Computed values

FeRhPt (space group I4mm) | DFT-r2SCAN (remark: not the ground state) | density of states within about 0.2 eV of the Fermi level: 0.672 states/eV per atom | mean Fermi velocity: 5.048 10⁵ m/s | spin polarisation near the Fermi level: -34.62 % | largest spin moment on one atom: 3.414 μB
PtSe (space group R-3m) | rVV10 | density of states within about 0.2 eV of the Fermi level: 0.582 states/eV per atom | mean Fermi velocity: 6.103 10⁵ m/s | shear modulus (Hill average): 25.82 GPa | Young's modulus (Hill average): 68.60 GPa | elastic constant C11: 133.6 GPa | elastic constant C12: 66.64 GPa
Sr₂Pd₃ZnGe₄ (space group P-4m2), uniaxially strained by -1% along [001] | r2SCAN+SOC | density of states within about 0.2 eV of the Fermi level: 0.412 states/eV per atom | energy relative to the unstrained cell: 0.313 meV/atom | uniaxial stress, positive in tension: -0.743 GPa
NbWCr₂ (space group Fm-3m) | DFT-r2SCAN | density of states within about 0.2 eV of the Fermi level: 0.602 states/eV per atom | mean Fermi velocity: 5.265 10⁵ m/s
Pd₆CoAl₂ (space group Fmmm) | DFT-PBEsol (remark: not the ground state) | density of states within about 0.2 eV of the Fermi level: 0.834 states/eV per atom | spin polarisation near the Fermi level: -58.15 % | shear modulus (Hill average): 53.56 GPa | Young's modulus (Hill average): 146.5 GPa | largest spin moment on one atom: 1.768 μB | Poisson's ratio (Hill average): 0.367
Sr₂HfNbS₆ (space group P4/mmm) | DFT-r2SCAN | density of states within about 0.2 eV of the Fermi level: 0.220 states/eV per atom
Ti₃Co₇ (space group C2/m), under 10 GPa pressure | DFT (LDA) | density of states within about 0.2 eV of the Fermi level: 1.073 states/eV per atom
Co₃Mn (space group P-6m2) | DFT-PBEsol (remark: doubtful) | density of states within about 0.2 eV of the Fermi level: 1.384 states/eV per atom | mean Fermi velocity: 2.664 10⁵ m/s | spin polarisation near the Fermi level: 6.36 % | largest spin moment on one atom: 1.433 μB | magnetocrystalline anisotropy (positive for an easy axis): 0.021 meV/atom | magnetocrystalline anisotropy per volume (positive for an easy axis): 0.337 MJ/m³; vs experiment: Co0.75Mn0.25 (alloy, Fm-3m): ordered moment 0.6 μB (for Co, average moment)